Computed values

Gd2MgHfO6 (space group P21/c) by r2SCANh -> calculated electronic band gap 6.12 eV
Hf3TiWC5 (space group Cm) by DFT (r2SCAN) -> calculated electronic band gap 0.00 eV
NaAlSiTeSe2S (space group P1) by hybrid DFT (HSE06) -> calculated electronic band gap 2.81 eV
tetragonal AlAsO4 (space group I41md, tetragonal) by hybrid DFT (HSE06) -> calculated electronic band gap 2.94 eV
tetragonal Cs5As3O10 (space group P41212, tetragonal) by DD-r2SCANH with spin-orbit coupling -> calculated electronic band gap 7.50 eV
WOs2Ir (space group Cmcm) by DFT (r2SCAN) -> calculated electronic band gap 0.00 eV
hexagonal V3CrO9 (space group P63/mmc, hexagonal) by hybrid DFT (HSE06) -> calculated electronic band gap 3.32 eV
triclinic TiSc2O5 (space group P1, triclinic) by hybrid DFT (HSE06) -> calculated electronic band gap 5.04 eV
orthorhombic Ti3O3N2 (space group Cmcm, orthorhombic) by hybrid DFT (HSE06) -> calculated electronic band gap 2.73 eV
chalcopyrite CdSiAs2 (space group I-42d) by hybrid DFT (HSE06) -> calculated electronic band gap 1.43 eV; vs observed: band gap = 1.6 eV
triclinic BiLiF6 (space group P-1, triclinic) by HSE06+D3 -> calculated electronic band gap 4.09 eV
Mg4Zn2As3N9 (space group Cmc21) by hybrid DFT (HSE06) -> calculated electronic band gap 3.71 eV
tetragonal Nb2CoO3 (space group P4/mmm, tetragonal) by DFT-PBEsol -> calculated electronic band gap 0.00 eV
tetragonal AlRu4Si3 (space group P4/mmm, tetragonal) by DFT (r2SCAN) -> calculated electronic band gap 0.00 eV
triclinic Al14Ga8Mg3Sr8Li7N31 (space group P1, triclinic) by hybrid DFT (HSE06) -> calculated electronic band gap 3.20 eV
NbBO4 (space group I41/amd) by an optimally tuned hybrid with spin-orbit coupling -> calculated electronic band gap 4.65 eV
ErGaS3 (space group Ama2) by hybrid DFT (HSE06) (remark: 4f levels left out) -> calculated electronic band gap 2.88 eV
triclinic RuBiO5 (space group P1, triclinic) by hybrid DFT (HSE06) -> calculated electronic band gap 1.13 eV
monoclinic InCdCsS3 (space group C2/c, monoclinic) by hybrid DFT (HSE06) -> calculated electronic band gap 3.00 eV
monoclinic Ga2Cu2Li4Cs4Se5S3 (space group C2, monoclinic) by DD-RSH-CAM with spin-orbit coupling -> calculated electronic band gap 3.77 eV
rhombohedral Ag3YTe3 (space group R-3, rhombohedral) by DD-r2SCANH with spin-orbit coupling -> calculated electronic band gap 1.64 eV
trigonal Al3CdLiSi3O12 (space group P-3, trigonal) by DFT (r2SCAN) -> calculated electronic band gap 4.56 eV
orthorhombic PbSe (space group Cmcm, orthorhombic) by HSE06+D3 -> calculated electronic band gap 1.24 eV; vs observed: PbSe (Fm-3m): band gap = 0.27 eV (powder, diffuse reflectance)
orthorhombic SrTeSe3 (space group P212121, orthorhombic) by G0W0 with spin-orbit coupling -> calculated electronic band gap 1.12 eV